nickel vanadium molybdenum oxide (NiVMoO7) [P-1] by PBE+U → largest atomic spin magnetic moment 1.830 Bohr magnetons
manganese nickel copper antimonide (Mn2NiCuSb2) [R3m], +0.8% uniaxial strain along [0001] by DFT (PBE) → magnetic moment per atom 1.46 μB/atom
CdVO3 [Cmcm], started as Cmc21 by DFT (PBEsol) → largest atomic spin magnetic moment 0.965 Bohr magnetons, relative total energy (Cmcm phase taken as zero) 0.00 meV per atom
rutile stannic oxide, -2% biaxial strain in the (001) plane by rigid-ion Morse (force field) → strain energy per atom 12.62 meV per atom, mean in-plane normal stress in the tension-positive convention -8.687 GPa
RuPBr [P-6m2], at 1 GPa by rVV10 → density of states within about 0.2 eV of the Fermi energy 0.606 states/eV per atom, spin polarization near EF 12.05 %, largest atomic spin magnetic moment 2.758 Bohr magnetons
magnesium zinc mercury telluride (MgZnHgTe3) [Imm2] by r2SCAN meta-GGA → average electron effective mass 0.10 m_e
niobium zirconium oxide (NbZr3O8) [Pmmm] by DFT (PBEsol) → enthalpy of formation -3.19 eV per atom
zirconium orthosilicate [P2] by HSE06@PBE → computed Eg^dir 6.644 eV
La2ScGaO6 [Fm-3m] by r2SCAN meta-GGA → crystal density 6.505 g/cm3, average nearest-neighbour interatomic distance 2.119 angstrom, lattice constant a 7.930 angstrom, mean distance between the gallium site and the 6 closest atoms 1.936 angstrom
InSbTe3, 2D slab by DFT (PBEsol) (remark: doubtful) → electron affinity χ 4.58 eV
α-tin monoselenide, +1.5% uniaxial strain along [010] by rev-vdW-DF2 → d_max from Se to its first coordination shell 2.845 angstrom, average transverse strain -0.575 %
C15 HfCo2, +3% uniaxial strain along [001] by optB88-vdW → magnetic moment per atom 0.32 μB/atom
bismuth-II by MACE-MPA-0 (machine-learned potential) (remark: doubtful) → volume 33.8 Å^3/atom; vs experiment: Bi (R-3m): volume = 35.07 Å³/atom (78 K, diffraction)
titanium iridium platinum silicide (Ti2IrPtSi4) [Pm] by DFT (PBE) → shortest Ti–neighbor distance in the first coordination shell 2.384 angstrom, d_max from Ti to its first coordination shell 2.804 angstrom
ThO2 [I41/amd] by SevenNet-l3i5 (machine-learned potential) → ΔE vs. fluorite phase 199.1 meV per atom
diamond cubic tin by DFT (PBE) → G_Hill 20.50 GPa, VRH Young's modulus 51.64 GPa, elastic constant C11 55.04 GPa, elastic constant C12 26.17 GPa, elastic constant C44 25.93 GPa, ν_VRH 0.260; vs experiment: C11 = 69 GPa (semiconducting form), C12 = 29.3 GPa (gray tin, 300 K), C44 = 36 GPa (gray tin (α), single crystal); Sn (I41/amd): shear modulus = 17.2 GPa; Sn (beta (white tin), I41/amd): Poisson's ratio = 0.33; Sn (β, I41/amd): Young's modulus = 50 GPa
sodium thioarsenate [I-43m] by DFT (PBEsol) → lowest zone-center optical phonon frequency (negative if imaginary) 78.49 cm^-1, average ε∞ 4.820, long-wavelength index of refraction (isotropic average) 2.195, birefringence (ne − no) 0.000
GaAl3P2As2 [Pm], +1% biaxial strain in the (001) plane by DFT (PBE) → strain energy per atom 2.081 meV per atom, mean in-plane normal stress in the tension-positive convention 1.531 GPa
zinc telluride [P6422] by DFT-LDA → computed Eg 0.57 eV; vs experiment: ZnTe (cubic, F-43m): band gap = 2.2 eV (298 K)
hafnium zirconium nitride (HfZrN2) [P4/mmm] by revPBE → density of states within about 0.2 eV of the Fermi energy 0.322 states/eV per atom, Fermi-surface average of vF 9.807 10⁵ m/s, G_Hill 144.4 GPa, VRH Young's modulus 361.5 GPa, elastic constant C11 428.8 GPa, elastic constant C12 187.5 GPa
SnSSe [Cc], -0.8% uniaxial strain along [010] by DFT (PBE) → average electron effective mass 0.32 m_e
cadmium nickel tantalum oxide (Cd2NiTa2O8) [C2/c] by PBE+U → largest atomic spin magnetic moment 1.810 Bohr magnetons
HfO2 [P21/c], on the lattice of TiO2 by HSEsol → computed Eg^dir 6.250 eV; vs experiment: unstrained HfO2 (monoclinic, P21/c): smallest direct gap = 5.61 eV (powder, 300 K, diffuse reflectance)
TlGaSeTe [R3m] by PBE+D3(BJ) → crystal density 6.646 g/cm3, average nearest-neighbour interatomic distance 2.665 angstrom, lattice constant a 4.100 angstrom, unit-cell parameter c 24.75 angstrom, mean distance between the thallium site and the 4 closest atoms 2.812 angstrom